{"compound": "monoclinic SnPtS2Se2", "space_group": "Pm, monoclinic", "system": "P_Se center (next to 2 Pt and 1 Sn), 1 out of 8", "method": "PET-MAD-S 1.6+D3(BJ) (machine-learned potential)", "substitution energy [eV]": 0.97}
{"compound": "trigonal ordered Cd0.25Mg0.25Zn0.5S", "space_group": "P3m1, trigonal", "system": "v_Zn^{0} center (site 1 of 2), 32 atoms/cell", "method": "PBEsol", "average outward movement of the atoms coordinating the defect site [Å]": 0.023, "maximum host-atom displacement Δr_max [Å]": 0.149}
{"compound": "rhombohedral yttrium oxide", "space_group": "R-3c, rhombohedral", "expt.": "Y2O3 (Ia-3): Poisson's ratio 0.29 (Raytran commercial grade), longitudinal speed of sound 6.876 km/s (polycrystal, 99.99% dense, ultrasonic pulse-echo), transverse speed of sound 3.67 km/s (polycrystal, 99.99% dense, ultrasonic pulse-echo); Y2O3 (cubic, Ia-3): Debye temperature 465 K (single crystal)", "method": "r²SCAN", "single-crystal elastic constant C44 [GPa]": 68.28, "Poisson's ratio (Hill)": 0.304, "isotropic aggregate V_P [km/s]": 6.786, "transverse acoustic velocity v_T in polycrystalline form [km/s]": 3.602, "θ_D from the mean sound velocity [K]": 490.7}
{"compound": "Zr4S4TeSe3", "system": "sheet", "method": "PBEsol", "remark": "doubtful", "CBM depth below vacuum [eV]": 5.25}
{"compound": "orthorhombic InGaAlSb3", "space_group": "Imm2, orthorhombic", "system": "Sb_In^{0} center, +2% biaxial strain in the (100) plane ({100} in the parent tetragonal cell), 30-atom supercell", "method": "PBEsol", "average outward movement of the atoms coordinating the defect site [Å]": 0.129, "maximum host-atom displacement Δr_max [Å]": 0.148}
{"compound": "Co3NiSi8", "space_group": "I4/mmm", "system": "neutral Co vacancy (site 2 of 2), 24-atom cell", "method": "LDA", "average outward movement of the atoms coordinating the defect site [Å]": -0.050, "maximum host-atom displacement Δr_max [Å]": 0.077}
{"compound": "rhombohedral ordered Ga0.8Al0.2P0.8As0.2", "space_group": "R3m, rhombohedral", "system": "(11-20) face, film 5.8 angstroms in thickness", "method": "WC", "CBM depth below vacuum [eV]": 5.00}
{"compound": "rhombohedral Mg2AlNbO6", "space_group": "R3, rhombohedral", "system": "Si_Al center, 1 out of 4", "method": "LDA", "calculated largest spacing between adjacent energy levels near the Fermi level [eV]": 3.736, "calculated HOMO-LUMO energy gap ΔE_HL [eV]": 0.069}
{"compound": "tetragonal Fe2CoNi", "space_group": "P4/mmm, tetragonal", "system": "(110) face, film 8.1 angstroms in thickness", "method": "PBE", "remark": "doubtful: it includes the strain energy of another functional's geometry", "E_surf [J/m2]": 2.10}
{"compound": "zinc-blende gallium phosphide", "system": "(110) face, film 5.8 angstroms in thickness", "expt.": "surface energy 1.9 J/m² (zinc-blende, (110) face)", "method": "PBE", "E_surf [J/m2]": 0.80}
{"compound": "Ti3Nb3Al2C4", "space_group": "P3m1", "method": "WC", "N(E) within ~0.4 eV of E_F [states/eV per atom]": 0.349}
{"compound": "hexagonal ordered Si0.5Sn0.5", "space_group": "P-6m2, hexagonal", "system": "Pb_Sn center, 25% Pb doping", "method": "LDA", "calculated HOMO-LUMO energy gap ΔE_HL [eV]": 0.000}
{"compound": "monoclinic CdAl5", "space_group": "P2/m, monoclinic", "system": "(001) face, film 14.4 angstroms in thickness", "method": "LDA", "remark": "doubtful: it includes the strain energy of another functional's geometry", "E_surf [J/m2]": 0.95}
{"compound": "ScIn2Cu3O6", "space_group": "C2/m", "method": "MACE-MPA-0+D3(BJ) (machine-learned potential)", "formation enthalpy [eV atom⁻¹]": -1.66}
{"compound": "rutile tin dioxide", "space_group": "P42/mnm, tetragonal", "system": "(001) face, film 8.0 angstroms in thickness", "expt.": "SnO2 (rutile, P42/mnm): ionisation energy 8.5 eV", "method": "HSE06@PBE", "ionization potential (IP) [eV]": 7.86}
{"compound": "cubic cuprous oxide", "space_group": "Pn-3m, cubic", "system": "v_Cu^{0} center, 24-atom simulation cell, O-rich chemical potentials", "method": "PBEsol", "energy of formation [eV]": -0.10}
{"compound": "anatase-type zirconia", "space_group": "I41/amd, tetragonal", "system": "(110) face, film 4.2 angstroms in thickness", "method": "PBEsol", "ionization potential (IP) [eV]": 5.29}
{"compound": "cubic germanium nitride", "space_group": "I-43d, cubic", "system": "F_i^{0} center, 28 atoms/cell", "method": "PW91", "calculated largest spacing between adjacent energy levels near the Fermi level [eV]": 1.670, "calculated HOMO-LUMO energy gap ΔE_HL [eV]": 0.000}
{"compound": "AlGaO3", "space_group": "R3c", "method": "MACE-MPA-0 (machine-learned potential)", "atomic volume [Å^3/atom]": 9.3}
{"compound": "monoclinic aluminum tantalate", "space_group": "C2/m, monoclinic", "system": "(110) face, film 10.9 angstroms in thickness", "method": "LAK", "ionization potential (IP) [eV]": 7.34}
{"compound": "monoclinic Pt2Ni3", "space_group": "C2/m, monoclinic", "system": "(001) face, film 8.3 angstroms in thickness", "method": "PET-OMat-S (machine-learned potential)", "E_surf [J/m2]": 2.15}
{"compound": "monoclinic Zr3SSe5", "space_group": "Cm, monoclinic", "method": "PET-OMAD-S+D3(BJ) (machine-learned potential)", "Voigt–Reuss–Hill shear modulus [GPa]": 31.88, "isotropic Young's modulus in the Voigt–Reuss–Hill (VRH) scheme [GPa]": 77.18, "Poisson's ratio (Hill)": 0.210}
{"compound": "zinc-blende Si0.5Ge0.5", "space_group": "F-43m, cubic", "system": "(110) face, 9.9 Å thick hydrogen-passivated film", "expt.": "Si0.5Ge0.5 (alloy, amorphous): optical gap 1.45 eV (film, hydrogenated a-Si,Ge:H, about 50 at.% Ge, glow discharge, Tauc plot)", "method": "PBE", "calculated E_g [eV]": 1.11}
{"compound": "rhombohedral ordered Ge0.875Si0.125", "space_group": "R3m, rhombohedral", "method": "PBE", "calculated HOMO-LUMO energy gap ΔE_HL [eV]": 0.000}